Computed values

Task: estimate the revPBE result for hexagonal SnNaN (P6₃mc) (ε_[0001] = -1%, uniaxial).
Answer: volume 18.2 Å³/atom
In the lab, unstrained SnNaN (P63mc) shows a volume of 17.44 Å³/atom (220 K, diffraction).

Task: estimate the DFT (r2SCAN) result for orthorhombic ordered Ta₀.₂₅Nb₀.₇₅As₀.₅P₀.₅ (Pmm2).
Answer: volume 16.7 Å³/atom

Task: estimate the DFT (PBEsol) result for rhombohedral NiCoSi₄ (R3̄m) ((0001)-plane biaxial strain: +1%).
Answer: volume 12.8 Å³/atom

Q: What does DFT (PBEsol) give for hexagonal CuTi (P6₃/mmc)?
A: The volume is 13.8 Å³/atom.
As measured, CuTi (P4/mmm) has a volume of 14.08 Å³/atom (diffraction).

Task: estimate the GFN1-xTB (tight binding) result for hexagonal BP (P6̄m2).
Answer: volume 15.9 Å³/atom
Measurements on BP (F-43m) find a volume of 11.77 Å³/atom (diffraction).

Task: estimate the DFT (LDA) result for orthorhombic NbTa₂VC₄ (Pmm2).
Answer: volume 10.3 Å³/atom

Q: What does MACE-MPA-0 (machine-learned potential) give for orthorhombic Al₄VNbSc₂Sb₄ (C222) ((010)-plane biaxial strain: -1.6%)?
A: The volume is 19.3 Å³/atom.

Q: What does PET-OMat-S (machine-learned potential) give for rhombohedral Sr₆Li₂SbAsO₁₂ (R3̄) ((112̄0)-plane biaxial strain: +0.8%)?
A: The volume is 14.2 Å³/atom.

Q: What does DFT (r2SCAN) give for LiMgBi (P4/nmm)?
A: The volume is 23.1 Å³/atom.

Q: What does DFT (PBE) give for rhombohedral Cd₇S₆Se (R3m) ((0001)-plane biaxial strain: -0.5%)?
A: The volume is 26.4 Å³/atom.

Task: estimate the DFT (PBE) result for V7WCN5 (Amm2).
Answer: volume 10.0 Å³/atom

Task: estimate the DFT (r2SCAN) result for cubic C (Fd3̄m).
Answer: volume 5.6 Å³/atom
As measured, it has a volume of 5.67 Å³/atom (323 K, diffraction).